First-principles data

| Formula | Space group | Method | Remark | Result | observed |
|---|---|---|---|---|---|
| Ag4Br3Cl | Pm-3m | GGA-PBE | - | mean electronic dielectric constant ε_∞ 5.632; long-wavelength index of refraction (isotropic average) 2.373; birefringence Δn (n_e − n_o) 0.000 | - |
| HfZrTi2S8 | P2 | GGA-PBE | doubtful | mean electronic dielectric constant ε_∞ 15.61 | - |
| MgCN2 (magnesium cyanamide) | C2/m | GGA-PBEsol | - | mean electronic dielectric constant ε_∞ 3.380; long-wavelength index of refraction (isotropic average) 1.839 | - |
| Li3Bi (lithium bismuthide) | Immm | GGA-PBEsol | doubtful | mean electronic dielectric constant ε_∞ 12.62; long-wavelength index of refraction (isotropic average) 3.552 | - |
| WSO6 | R-3 | GGA-PBE | - | mean electronic dielectric constant ε_∞ 6.961; long-wavelength index of refraction (isotropic average) 2.638 | - |
| Al2PAs | Pmn21 | GGA-PBEsol | doubtful | mean electronic dielectric constant ε_∞ 8.941 | - |
| SnMoO5 | Pmc21 | GGA-PBEsol | - | mean electronic dielectric constant ε_∞ 3.953; long-wavelength index of refraction (isotropic average) 1.988 | - |
| TaNbP2O10 | P4mm | GGA-PBEsol | - | mean electronic dielectric constant ε_∞ 4.155; long-wavelength index of refraction (isotropic average) 2.038; birefringence Δn (n_e − n_o) 0.026 | - |
| LuTaO4 (lutetium tantalate) | Cmmm | GGA-PBEsol | - | mean electronic dielectric constant ε_∞ 5.072; long-wavelength index of refraction (isotropic average) 2.252 | LuTaO4 (M'-type fergusonite, P2/a, P2/c): electronic permittivity = 4.18 (ceramic, 300 K, infrared reflectivity fit) |
| SnGeSi2O8 | P1 | GGA-PBEsol | - | mean electronic dielectric constant ε_∞ 2.729; long-wavelength index of refraction (isotropic average) 1.652 | - |
| LiAlC | F-43m | GGA-PBEsol | doubtful | mean electronic dielectric constant ε_∞ 7.330; long-wavelength index of refraction (isotropic average) 2.708 | - |
| KO3Br | R3m | GGA-PBEsol | - | mean electronic dielectric constant ε_∞ 2.988; long-wavelength index of refraction (isotropic average) 1.729; birefringence Δn (n_e − n_o) -0.140 | refractive index = 1.599 (trigonal, at 589 nm, along c) |
| GeSi2N4 | I-42d | GGA-PBEsol | - | mean electronic dielectric constant ε_∞ 5.052; long-wavelength index of refraction (isotropic average) 2.248; birefringence Δn (n_e − n_o) -0.002 | - |
| Sr4Hf2ZrTiO12 | P4/m | GGA-PBEsol | - | mean electronic dielectric constant ε_∞ 4.902 | - |
| TiSiO4 (titanium orthosilicate) | Cmmm | GGA-PBE | doubtful | mean electronic dielectric constant ε_∞ 5.741 | - |
| cesium silver bismuth bromide double perovskite | - | GGA-PBEsol | - | mean electronic dielectric constant ε_∞ 5.475; long-wavelength index of refraction (isotropic average) 2.340; birefringence Δn (n_e − n_o) 0.000 | - |
| Li2KAgF4 | I-4 | GGA-PBE | - | mean electronic dielectric constant ε_∞ 2.309; long-wavelength index of refraction (isotropic average) 1.520; birefringence Δn (n_e − n_o) -0.011 | - |
| In3Al2GaP3As3 | Cm | GGA-PBEsol | doubtful | mean electronic dielectric constant ε_∞ 11.30; long-wavelength index of refraction (isotropic average) 3.361 | - |
| rock-salt sodium bromide | - | GGA-PBEsol | - | mean electronic dielectric constant ε_∞ 2.942; long-wavelength index of refraction (isotropic average) 1.715; birefringence Δn (n_e − n_o) 0.000 | electronic permittivity = 2.62 (square of refractive index, labelled sodium D line), refractive index = 1.641 (NaCl type, at 589 nm, 291 K) |
| CsK3Pt2C4 | P3m1 | GGA-PBE | doubtful | mean electronic dielectric constant ε_∞ 6.863 | - |
| Sr2HfTiO6 | I4/m | GGA-PBE | - | mean electronic dielectric constant ε_∞ 5.196; long-wavelength index of refraction (isotropic average) 2.279; birefringence Δn (n_e − n_o) 0.015 | - |
| Ge3Si3N8 | C2 | GGA-PBEsol | - | mean electronic dielectric constant ε_∞ 5.236 | - |
| B2PN | Cm | GGA-PBEsol | - | mean electronic dielectric constant ε_∞ 7.867; long-wavelength index of refraction (isotropic average) 2.805 | - |
| α-sodium cobalt oxide | - | GGA-PBEsol | doubtful | mean electronic dielectric constant ε_∞ 8.168; long-wavelength index of refraction (isotropic average) 2.858 | - |
| tetragonal strontium zirconate | - | r²SCAN | - | mean electronic dielectric constant ε_∞ 4.247; long-wavelength index of refraction (isotropic average) 2.061; birefringence Δn (n_e − n_o) 0.027 | - |
| CdZn3Se4 | P-43m | GGA-PBE | doubtful | mean electronic dielectric constant ε_∞ 7.807; long-wavelength index of refraction (isotropic average) 2.794 | - |
| TlInPb2I6 | Amm2 | GGA-PBE | - | mean electronic dielectric constant ε_∞ 6.446; long-wavelength index of refraction (isotropic average) 2.539 | - |
| BaCaF2Cl2 | Imma | GGA-PBE | - | mean electronic dielectric constant ε_∞ 2.925; long-wavelength index of refraction (isotropic average) 1.710 | - |
| MgHfO3 (magnesium hafnate) | R-3 | GGA-PBE | - | mean electronic dielectric constant ε_∞ 3.888; long-wavelength index of refraction (isotropic average) 1.972; birefringence Δn (n_e − n_o) -0.146 | - |
| Sr4Te3S | Pm-3m | GGA-PBEsol | - | mean electronic dielectric constant ε_∞ 5.910; long-wavelength index of refraction (isotropic average) 2.431; birefringence Δn (n_e − n_o) 0.000 | - |
| K2O6BrCl | R3m | PBEsol+D3(BJ) | - | mean electronic dielectric constant ε_∞ 2.657; long-wavelength index of refraction (isotropic average) 1.630; birefringence Δn (n_e − n_o) -0.133 | - |
| cubic K2LiAlF6 | - | PBE+D2 | - | mean electronic dielectric constant ε_∞ 2.054; long-wavelength index of refraction (isotropic average) 1.433; birefringence Δn (n_e − n_o) 0.000 | K2LiAlF6 (phase not stated): refractive index = 1.391 (at 589 nm, middle principal value) |